Calculated properties

| formula | space group | system | functional | remark | result | experiment |
|---|---|---|---|---|---|---|
| Al4TeSe2S | P3m1, trigonal | As dopant on a Se site (site 2 of 2), 1 of 8 replaced | PBEsol0 | doubtful | calculated largest spacing between adjacent energy levels near the Fermi level 1.073 eV; net magnetic moment of the simulation cell (spin only) 0.500 μB; largest atomic spin magnetic moment 0.131 μB | - |
| HfTa2C3(001) surface | I4/mmm, tetragonal | 13.5 Å slab | DFT-PBEsol | - | electronic DOS in a window of about ±0.2 eV centered on the Fermi energy 0.327 states/eV per atom | - |
| In3GaSe2S2 | P3m1 | Sn substituting for In (next to 1 In and 3 S), 1 in 12 | PBEsol+D3(BJ) | doubtful: the moment doesn't fit the electron count, so bands are partly filled on this k-mesh | net magnetic moment of the simulation cell (spin only) 0.563 μB; largest atomic spin magnetic moment 0.075 μB | - |
| fcc ruthenium metal | - | substitutional Co, 1 of 27 replaced | PET-OMat-S (machine-learned potential) | - | energy of substitution 0.3 eV | - |
| Ti | P6/mmm | (11-20) surface, 9.1 Å film | DFT-r2SCAN | - | calculated band gap Eg 0.0 eV | bulk Ti (P63/mmc): band gap 0 eV (a metal, no gap) |
| CuGaI4 | C2/m | sheet, 3 layers | DFT-r2SCAN | - | work function Φ 5.1 eV | - |
| Ga2TeSe | - | Cd dopant on a Ga site (next to 1 Ga and 3 Te) in a sheet, 25% Cd doping | DFT-r2SCAN | doubtful | work function Φ 5.8 eV | - |
| HfZr3O8 | Amm2, orthorhombic | - | HSE06@PBE | - | calculated largest spacing between adjacent energy levels near the Fermi level 6.162 eV; calculated highest occupied to lowest unoccupied eigenvalue gap 6.162 eV | - |
| wurtzite gallium(III) arsenide(10-10) surface | - | 17.5 Å slab | DFT-PBE | - | surface energy per unit area 0.5 J/m2 | GaAs (zinc-blende, F-43m): surface energy 0.86 J/m² ((110) face) |
| wurtzite MgS | P63mc | (10-10) surface, 7.0 Å film | LAK | - | surface energy per unit area 0.7 J/m2 | - |
| RuGeS | Pmn21, orthorhombic | neutral Ge monovacancy, pure-element reservoirs, 24-atom supercell | MACE-MPA-0 (machine-learned potential) | - | defect formation energy 1.9 eV | - |
| TiSi | - | (010) film, about 9 Å thick, with Cu for the outermost Si | DFT-PBE | - | electronic DOS in a window of about ±0.2 eV centered on the Fermi energy 0.967 states/eV per atom | - |
| In6Al2As5PSb2 | Imm2, orthorhombic | - | DFT-r2SCAN | - | V/N 28 Å3/atom | - |
| FeCoSi | P-3m1, trigonal | Ga dopant on a Fe site (site 2 of 2), doped with 16.7% gallium, biaxially strained by -1.2% in the ordered crystal's own (0001) plane | DFT-PBE | - | avg. dopant–NN distance (14 neighbors) 2.579 Å; relative variation of the volume per atom 0.294 % | - |
| B2 CoFe | Pm-3m | (110) surface, 11.9 Å film | DFT (LDA) | doubtful: it includes the strain energy of another functional's geometry | surface energy per unit area 3.1 J/m2 | - |
| Si2CGe | R3m, rhombohedral | neutral Ge-on-Si antisite defect (next to 4 C), pure-element reservoirs, 32-atom supercell | PBEsol+D3 | doubtful: it includes the strain energy of another functional's geometry | defect formation energy 0.8 eV | - |
| ZrTaNbGa9 | Cm, monoclinic | - | DFT-PBE | - | V/N 17 Å3/atom | - |
| In2AlAs2Sb | P3m1, trigonal | - | HSEsol | - | calculated highest occupied to lowest unoccupied eigenvalue gap 0.110 eV | - |
| HfZrN2 | C2/m, monoclinic | - | DFT-PBE | - | shortest interatomic contact 2.247 Å | - |
| TaNbP2(010) surface | Pc, monoclinic | 9.4 Å slab | DFT-PBEsol | - | mean nearest-neighbour distance 2.462 Å; distance between the top and bottom atomic planes of the slab 8.405 Å; shortest interatomic contact 2.363 Å | - |
| ScInN2 | R-3m | Ti substituting for In, under +1.6% of biaxial strain in the (0001) plane ({111} on the underlying cubic axes), 25% Ti | LDA (VWN) | doubtful | net magnetic moment of the simulation cell (spin only) 0.136 μB; largest atomic spin magnetic moment 0.072 μB | - |
| CuInO2 | P3m1 | (11-20) surface, 3.4 Å film | revPBE | - | electron affinity 4.2 eV | - |
| oP10-iron tetraboride(001) surface | - | 9.0 Å slab | DFT (LDA) | doubtful | work function Φ 5.7 eV | - |
| GaAlN2 | P3m1 | Si substituting for Al (site 3 of 3), 16.7% Si | DFT-r2SCAN | doubtful | net magnetic moment of the simulation cell (spin only) 0.433 μB; largest atomic spin magnetic moment 0.109 μB | - |
| ZrTi3Si8 | Amm2 | neutral Zr-on-Ti antisite (site 1 of 2), 36-atom cell, from the pure elements | PET-OMAD-S (machine-learned potential) | - | defect formation energy 0.0 eV | - |
| WHfSTe3 | - | Ta dopant on a Hf site in a sheet, 25% Ta doping | DFT-PBE | doubtful | work function Φ 4.8 eV | - |
| WMo3Se8 | P-6m2 | Nb substituting for Mo (site 1 of 2), 1 in 9 | rev-vdW-DF2 | doubtful | net magnetic moment of the simulation cell (spin only) 0.231 μB; largest atomic spin magnetic moment 0.051 μB | - |
| GeBi2SeTe3 | R3m, rhombohedral | - | vdW-DF-C09 | - | calculated band gap Eg 0.3 eV | - |
| CaBiS2F | P4/nmm, tetragonal | atomically thin sheet, thickness 1 layer | PBEsol+D3(BJ) | - | hole effective mass (harmonic mean over directions) 0.083 m₀ | - |
| LaYTa2O8 | P2, monoclinic | neutral Ta interstitial, 24-atom supercell | HSE06@PBE | - | calculated largest spacing between adjacent energy levels near the Fermi level 3.256 eV; calculated highest occupied to lowest unoccupied eigenvalue gap 0.870 eV; net magnetic moment of the simulation cell (spin only) 0.999 μB; largest atomic spin magnetic moment 0.362 μB | - |
| BaCa2PbO | P4/mmm | - | DFT-PBE | - | ρ_calc 5.355 g/cc; mean nearest-neighbour distance 2.762 Å; a 5.036 Å; lattice parameter c 5.388 Å; Ba–neighbour distance averaged over the 2 closest atoms 2.694 Å; Ca–neighbour distance averaged over the 2 closest atoms 2.518 Å | - |
| TiMoS2Te2 | P-6m2, hexagonal | Br dopant on a S site, 1 of 8 replaced | r2SCAN+rVV10 | doubtful: it includes the strain energy of another functional's geometry | energy of substitution 1.0 eV | - |